Computed values

YCo₃ (R3̄m), +2.4% uniaxial strain along [0001] by vdW-DF-cx => density of states within about 0.4 eV of the Fermi level 1.357 states/eV per atom, spin polarisation near the Fermi level -53.94 %, largest spin moment on one atom 1.353 μB; vs measured: unstrained YCo3 (R-3m): ordered moment = 0.4 μB (single crystal, for Co, polarised neutron diffraction)
C₁₀H₈Cl₂AgI₂N₂ (P1̄), -2.4% biaxial strain in the (001) plane by v2-sregTM => density of states within about 0.4 eV of the Fermi level 0.109 states/eV per atom
MoW₃Rh₈ (Pm) by BEEF-vdW => density of states within about 0.4 eV of the Fermi level 0.768 states/eV per atom
TaPtSi (Pnma) by DFT-PBEsol => density of states within about 0.4 eV of the Fermi level 0.521 states/eV per atom, shear modulus (Hill average) 83.21 GPa, Young's modulus (Hill average) 224.1 GPa, Poisson's ratio (Hill average) 0.347, longitudinal speed of sound in a polycrystal 4.865 km/s, transverse speed of sound in a polycrystal 2.356 km/s
Sn4S6SeTe (P3m1) by hybrid DFT (HSE06) => density of states within about 0.4 eV of the Fermi level 0.101 states/eV per atom
Mg₂CrN₃ (C2/c) by DFT-PBEsol => density of states within about 0.4 eV of the Fermi level 0.306 states/eV per atom, spin polarisation near the Fermi level 92.00 %, largest spin moment on one atom 0.914 μB
ScCrO₄ (I4₁/amd), spins alternating (001) planes by DFT (r2SCAN) => density of states within about 0.4 eV of the Fermi level 0.343 states/eV per atom, largest spin moment on one atom 0.967 μB, energy relative to the ferromagnetic start 34.24 meV per Cr atom
Au₂SnSb (R3̄m) by MS-PBEl (remark: doubtful: the k-mesh, or the interpolation on it, may be too coarse) => density of states within about 0.4 eV of the Fermi level 0.408 states/eV per atom
Sr₂Ni₄Mg₃Zn₃ (Cmmm) by DFT-PBEsol => density of states within about 0.4 eV of the Fermi level 0.496 states/eV per atom
Pd₃Ni₃GeSi₅ (P4mm) by DFT-PBEsol => density of states within about 0.4 eV of the Fermi level 0.298 states/eV per atom
VSi2C3 (Cmc21) by DFT-PBEsol => density of states within about 0.4 eV of the Fermi level 0.417 states/eV per atom, spin polarisation near the Fermi level 37.33 %, largest spin moment on one atom 0.766 μB
Hf₄CO (I4₁md) by DFT-PBEsol => density of states within about 0.4 eV of the Fermi level 0.418 states/eV per atom, energy relative to the Cmmm structure -3.15 meV/atom
TaMoCN (P3m1), P3m1 order with 19% unlike pairs by r²SCAN-L => density of states within about 0.4 eV of the Fermi level 0.401 states/eV per atom
TaPt₃Se₈ (C2/m), at 4 GPa by HSE06+D3(BJ) => density of states within about 0.4 eV of the Fermi level 0.244 states/eV per atom
Mg₂AgAu₃Cd₁₀ (Cm) by DFT (r2SCAN) => density of states within about 0.4 eV of the Fermi level 0.272 states/eV per atom
TaNb₃C₄ (P2₁/m), at 3 GPa by WC => density of states within about 0.4 eV of the Fermi level 0.357 states/eV per atom
Zr₇W₆O₃₀ (P3), on the lattice of Ti7W6O30 by DFT-PBEsol => density of states within about 0.4 eV of the Fermi level 0.245 states/eV per atom
Cu₂VGaO₄ (P6̄m2) by DFT (r2SCAN) (remark: doubtful: the run may have ended in a false, metastable or unconverged electronic or spin state) => density of states within about 0.4 eV of the Fermi level 0.290 states/eV per atom, spin polarisation near the Fermi level 99.74 %
Ta₃As₂ (P4/m) by DFT (r2SCAN) => density of states within about 0.4 eV of the Fermi level 0.470 states/eV per atom
Au₈Zn₂Cd (C2/m) by vdW-DF3-opt2 => density of states within about 0.4 eV of the Fermi level 0.261 states/eV per atom
Nb₂SnReSe₈ (Cm), +2.25% uniaxial strain along [010] by r²SCAN+rVV10 (remark: doubtful: the average over energy may be far from the value at the Fermi level itself, and can even change the other way) => density of states within about 0.4 eV of the Fermi level 0.361 states/eV per atom
Sr₂YO₃ (P3̄m1), P3m1 order with 17% unlike pairs by SCAN+rVV10 => density of states within about 0.4 eV of the Fermi level 0.188 states/eV per atom
ZrRuSi (Pnma) by DFT-PBEsol => density of states within about 0.4 eV of the Fermi level 0.543 states/eV per atom
RhCoRu₂Ni₂ (Cm), at 8 GPa by hybrid DFT (HSE06) (remark: doubtful: the cells may be in different spin or electronic states, so their differences needn't come from the stated change) => density of states within about 0.4 eV of the Fermi level 0.476 states/eV per atom, spin polarisation near the Fermi level 1.55 %, largest spin moment on one atom 2.339 μB